HSE predicts that monoclinic CuScO2 (No. 13) has a net moment of 0.00 μB per atom.

r²SCAN+rVV10 gives LiSrB2 (P4/mmm) a net moment of 0.00 μB per atom.

r²SCAN+U predicts that orthorhombic W5MoO12 (No. 19) has a volume of 10.9 Å³ per atom.

r²SCAN gives TbAl2Ge2 (P-3m1) (remark: 4f moments left out) a net moment of 0.00 μB per atom.

anisotropic Eliashberg theory in r²SCAN gives rhombohedral LiMg2B4 (No. 166) (spin-orbit: if heavy) a superconducting temperature by anisotropic Eliashberg theory in r2SCAN, with any correction for spin-orbit coupling of 39.7 K.

r²SCAN predicts that monoclinic Ti2O3F2 (No. 15) has a static permittivity behind the polarons of 36.3.

HSE gives tetragonal CuB4As3S2 (No. 119) a calculated least direct gap of 1.18 eV.

r²SCAN+rVV10 gives orthorhombic CuSbSe (No. 60) a density of 6.00 g/cm³, an energy above competing phases of 37 meV/atom and a cohesive energy of 3.34 eV/atom.

r²SCAN predicts that orthorhombic Ta3B4 (No. 71) has a volume of 10.3 Å³ per atom. Experimentally, it has a volume of 10.30 Å³/atom (diffraction).

Boltzmann transport at a constant relaxation time (r²SCAN's bands fitted to HSE06's, with spin-orbit coupling) gives orthorhombic ScTi2Co2Sb3 (No. 31) (temperature: 600, bands: hse06, doping: 21) a Seebeck coefficient with 10²¹ holes per cm³ at 600 K from the bands alone of 66 μV/K, a conductivity mass with 10²¹ holes per cm³ at 600 K of 1.03 mₑ, a complexity factor with 10²¹ holes per cm³ at 600 K of 1.1, a peak power factor with holes at 600 K for 10 fs of 16.2 μW/(cm K²), a peak power factor with holes at 600 K for 10 fs along the best axis of 28.1 μW/(cm K²) and a ratio of the best axis's peak power factor with holes at 600 K to the worst axis's at that doping of 49.6.

Boltzmann transport at a constant relaxation time (r²SCAN's bands fitted to HSE06's, with spin-orbit coupling) gives orthorhombic CSe2 (No. 64) a peak power factor with electrons at 600 K for 10 fs of 30.5 μW/(cm K²), a peak power factor with electrons at 600 K for 10 fs along the best axis of 70.9 μW/(cm K²), a peak power factor with holes at 600 K for 10 fs of 22.4 μW/(cm K²), a peak power factor with holes at 600 K for 10 fs along the best axis of 35.1 μW/(cm K²), a conductivity mass with 10²¹ electrons per cm³ at 600 K of 1.73 mₑ and a Seebeck coefficient with 10²¹ electrons per cm³ at 600 K from the bands alone of -137 μV/K.

HSE predicts that orthorhombic Cd2ZnGa3As3S3 (No. 25) has a calculated band gap of 1.28 eV.